Calculated properties

crystal, space group, system, theory, remark, result, measured
monoclinic BaNCSCl, "P2₁/m, #11", -, DFT (PBEsol), -, volume 22.6 Å³/atom, volume 23.32 Å³/atom (diffraction)
monoclinic V₂TaMoC₄, "C2/m, #12", -, DFT (PBEsol), -, lattice constant a 9.943 Å; lattice constant b 3.011 Å; lattice constant c 5.254 Å; density 9.149 g/cm³; mean distance to the nearest neighbour 2.081 Å; β of the conventional cell 99.92 °, -
cubic SrMg, "Pm-3m, #221", -, DFT (PBE), -, lattice constant a 4.184 Å; density 2.537 g/cm³; mean distance to the nearest neighbour 3.624 Å; shortest distance between two atoms 3.624 Å, -
monoclinic Ru₂Pt, "C2/m, #12", "(110) face, 10.4 Å thick", SevenNet-l3i5 (machine-learned potential), -, surface energy 2.39 J/m2, -
GaAs, -, "(110) face, 4.0 Å thick", DFT (PBEsol), -, surface energy 0.56 J/m2, "surface energy 0.76 J/m² (single crystal, (110) face, double cantilever beam)"
Ca2Pd2Ge, Fdd2, "(100) surface, 9.9 Å film", DFT (PBE), -, work function 3.46 eV, -
orthorhombic GeSc₂Se₂Te₂, "Imm2, #44", "(010) face, 8.7 Å thick", HSE06 hybrid DFT, -, calculated smallest direct gap 1.534 eV, -
orthorhombic ScV₂Ni₂N₅, "Cmmm, #65", -, DFT (PBEsol), -, density of states within about 0.4 eV of the Fermi level 0.632 states/eV per atom, -
NaBiTi2O6, C2/m, "F substituting for O (3-fold site), 1 in 18", r2SCAN meta-GGA, -, net spin moment of the cell 1 μB; largest spin moment on one atom 0.117 μB, -
Ga3SbAs2, P3m1, "(11-20) surface, 6.3 Å film", DFT (PBE), -, calculated band gap 0.29 eV, -
monoclinic ordered WS₁.₅Se₀.₅, "C2/m, #12", "2D sheet, number of layers: 1", PBE+D3(BJ), doubtful, electron affinity 3.46 eV, -
trigonal LaYO₃, "P3m1, #156", "(11-20) face, 7.6 Å thick", DFT (PBEsol), -, electron affinity 1.30 eV, -
trigonal SnSSe, "P3m1, #156", "2D sheet, 4 monolayers", DFT-LDA, -, calculated smallest direct gap 0.842 eV, -
rhombohedral ordered Zr₀.₂₅Ti₀.₇₅N, "R-3m, #166", "(11-20) face, 7.7 Å thick", DFT (PBE), -, calculated band gap 0.00 eV, -
CoCu2, Fm-3m, -, MEAM (force field), -, bulk modulus 104 GPa, -
trigonal NiTeSe, "P3m1, #156", "(11-20) face, 7.4 Å thick", DFT (PBEsol), -, work function 4.81 eV, -
BiSbSeTe2, R3m, "sheet, 2 layers", HSEsol, -, calculated band gap 0.68 eV, -
TiVO4, Pnc2, -, DFT (PBEsol), -, volume 9.9 Å³/atom, -
monoclinic Sc₂TaNbO₈, "Cm, #8", -, MACE-MPA-0+D3(BJ) (machine-learned potential), -, volume 13.9 Å³/atom, -
monoclinic IrRhPd₂, "C2/m, #12", "(010) face, 8.1 Å thick", DFT (PBEsol), -, density of states within about 0.2 eV of the Fermi level 1.615 states/eV per atom, -
tetragonal Co₃Pt₂Ni₂, "I4/mmm, #139", -, PET-OMat-S (machine-learned potential), -, elastic constant C44 127.2 GPa; Poisson's ratio (Hill average) 0.296, -
orthorhombic ordered Mg₀.₆Zn₀.₄O, "Immm, #71", "(010) face, 6.4 Å thick", r2SCAN meta-GGA, -, ionization energy 5.27 eV, -
cubic ordered BeTe₀.₂₅Se₀.₇₅, "P-43m, #215", -, DFT (PBEsol), -, volume 18.1 Å³/atom, -
rhombohedral CuInSe₂, "R3m, #160", "(11-20) face, 6.1 Å thick", DFT (PBEsol), -, surface energy 0.38 J/m2, -